DFT results

V2ZrCo3 (space group P4/mmm) by DFT-PBEsol => average volume per atom 12.8 A^3/atom
cubic perovskite BaSnO3, at 2 GPa by DFT (LDA) => Hill-averaged Poisson ratio 0.232, longitudinal sound velocity vl (polycrystalline) 6.572 km s⁻¹, vt (polycrystal) 3.881 km s⁻¹, Debye temperature from elastic constants 534.7 K; vs experimental value: BaSnO3 (Pm-3m): transverse speed of sound 3.81 km/s (at 95% of the theoretical density, at room temperature, by ultrasonic pulse-echo, on a sintered polycrystal); BaSnO3 (Pm-3m) at ambient pressure: Poisson's ratio 0.22 (ceramic, 298 K, 95% dense, derived from measured E and G); BaSnO3 (cubic, Pm-3m): longitudinal speed of sound 6150 m/s (single crystal, 298 K, flux-grown); BaSnO3 (cubic, Pm-3m) at ambient pressure: Debye temperature 497 K (single crystal, calorimetric)
GaAl3BP5 (space group R3m), ε_biax = -0.5% in the (10-10) plane by evGW0@r2SCAN => calculated smallest direct gap 2.059 eV
MoFe2Ni5 intermetallic (space group I4/mmm) by PET-OMat-S (machine-learned potential) (remark: without LO-TO splitting) => maximum zone-center phonon frequency (no LO-TO splitting) 285 cm^-1
La4PdPt3Si4 (space group C2), +2% biaxial strain in the (001) plane, other dimensions held by DFT-PBEsol => D(E) averaged from about 0.4 eV below to about 0.4 eV above EF 0.684 states/eV per atom, ΔE vs. the undeformed cell 13.38 meV per atom, ⟨σ∥⟩ (tension positive) 4.808 GPa
Ta2WCo5 intermetallic (space group Pmmm), at 12 GPa by WC => D(E) averaged from about 0.2 eV below to about 0.2 eV above EF 0.951 states/eV per atom
Fe3PdPtNi7 intermetallic (space group Pmmm) by HSE12s (remark: doubtful: the cell isn't fully relaxed) => calculated energy band gap 0.00 eV
CsRbLaRuO6 (space group F-43m) by DFT-PBEsol => D(E) averaged from about 0.2 eV below to about 0.2 eV above EF 0.531 states/eV per atom
beryllium magnesium zinc sulfide (Be2Mg5ZnS8) (space group C2) by DD-r2SCANH => calculated energy band gap 5.17 eV
CrMnPt6 intermetallic (space group P4/mmm), ε_biax = -2% in the (110) plane by SevenNet-0 (machine-learned potential) => average volume per atom 15.1 A^3/atom
alpha-Sr2VO4 (space group I4/mmm), (001) biaxial strain, ε∥ = +1.5%, ε⊥ = 0 by DFT-r2SCAN => magnetic moment 0.14 μB/atom
GeV5C5Sn (space group Pmm2) by DFT-r2SCAN => average volume per atom 13.7 A^3/atom
Sc3Tl intermetallic (space group Pm-3m) by DFT-PBEsol => compression modulus 66 GPa
C6H6INO (space group P21) by vdW-DF-cx => calculated smallest direct gap 3.475 eV
Zr5Ni4Al intermetallic (space group P4/m), -0.8% uniaxial strain parallel to [110] by MACE-MPA-0 (machine-learned potential) => ΔE vs. the undeformed cell 0.285 meV per atom, uniaxial normal stress (compression negative) -0.672 GPa
NaYSSe (space group R3m) by DFT-r2SCAN => formation energy -2.08 eV per atom
CrAs2Se6 (space group R3) by TM => D(E) averaged from about 0.2 eV below to about 0.2 eV above EF 0.598 states/eV per atom, largest local magnetic moment (spin contribution) 2.705 μB
Ta2Co intermetallic (space group I4/mcm), +1.6% uniaxial strain parallel to [001] by DFT-r2SCAN => a 6.058 Å, cell parameter along the c axis 5.049 Å, density 15.08 g/cm³, average nearest-neighbour interatomic distance 2.574 Å, minimum distance from Ta to its nearest neighbors 2.598 Å, maximum first-shell bond length around tantalum 3.212 Å; vs experimental value: unstrained Ta2Co (I4/mcm): a = 6.116, c = 4.969 Å (diffraction)
NiAl2 intermetallic (space group Fm-3m) by DFT (LDA) => elastic constant C44 55.37 GPa, Hill-averaged Poisson ratio 0.307, longitudinal sound velocity vl (polycrystalline) 6.890 km s⁻¹, vt (polycrystal) 3.637 km s⁻¹, Debye temperature from elastic constants 498.8 K
CaPdCuGa2 intermetallic (space group I-4m2), at 2.5 GPa by vdW-DF3-opt1 => D(E) averaged from about 0.2 eV below to about 0.2 eV above EF 0.485 states/eV per atom
BaYTi2O6 (space group P4/mmm) by DFT (LDA) => D(E) averaged from about 0.2 eV below to about 0.2 eV above EF 0.262 states/eV per atom
Cu2AlBS4 (space group Aem2) by vdW-DF-cx => absorption edge at α = 10 μm⁻¹ 2.404 eV, reflectance R at λ = 589 nm 30.25 %, n at 589 nm 3.440, k at 589 nm 0.127, n at 193 nm 2.820, k at 193 nm 1.973
Co6GaAl5 (space group Cmmm) by PBEsol+DMFT => largest long-lived d-shell local moment in the paramagnetic state 0.155 μB, largest instantaneous d-shell moment m_inst 1.329 μB, quasiparticle mass enhancement factor m*/mb 1.398
manganese cobalt silicide (Mn2Co3Si) (space group P63/mmc) by DFT-HSE06 => formation energy -0.32 eV per atom
Cs2La2TeSe3 (space group P3m1), ε_biax = +2% in the (11-20) plane by DFT-PBEsol => average volume per atom 37.3 A^3/atom
Ru3Cu2Co2 intermetallic (space group C2/m) by DFT (LDA) (remark: doubtful: it includes the strain energy of another functional's geometry) => formation energy 0.25 eV per atom
W2CoPt intermetallic (space group Pmmm) by WC => magnetic moment 0.10 μB/atom
Co4PtNi5 (space group C2/m) by DFT-PBEsol => D(E) averaged from about 0.2 eV below to about 0.2 eV above EF 1.122 states/eV per atom, spin polarization near EF -70.64 %, largest local magnetic moment (spin contribution) 1.700 μB
Sn5TeSe4 (space group C2/m), at 3 GPa by DFT-r2SCAN => calculated energy band gap 0.00 eV; vs experimental value: SnSe0.8Te0.2 (alloy, Pnma) at ambient pressure: optical gap 0.6 eV (298 K, Te content approximately 20%, near solubility limit)
CoRh4Ni2Cu intermetallic (space group P4mm), constrained to the CoPt4Ni2Cu lattice by DFT-r2SCAN => calculated energy band gap 0.00 eV
mercury zinc telluride (HgZn2Te3) (space group Imm2) by Stillinger-Weber (force field) => Voigt–Reuss–Hill shear modulus 17.77 GPa, Hill Young's modulus EH 47.48 GPa, Hill-averaged Poisson ratio 0.336, longitudinal sound velocity vl (polycrystalline) 3.308 km s⁻¹, vt (polycrystal) 1.644 km s⁻¹, Debye temperature from elastic constants 176.6 K
Ti4Ru5Al intermetallic (space group P4/mmm), -2.4% uniaxial strain parallel to [100] by DFT-PBEsol => average volume per atom 13.7 A^3/atom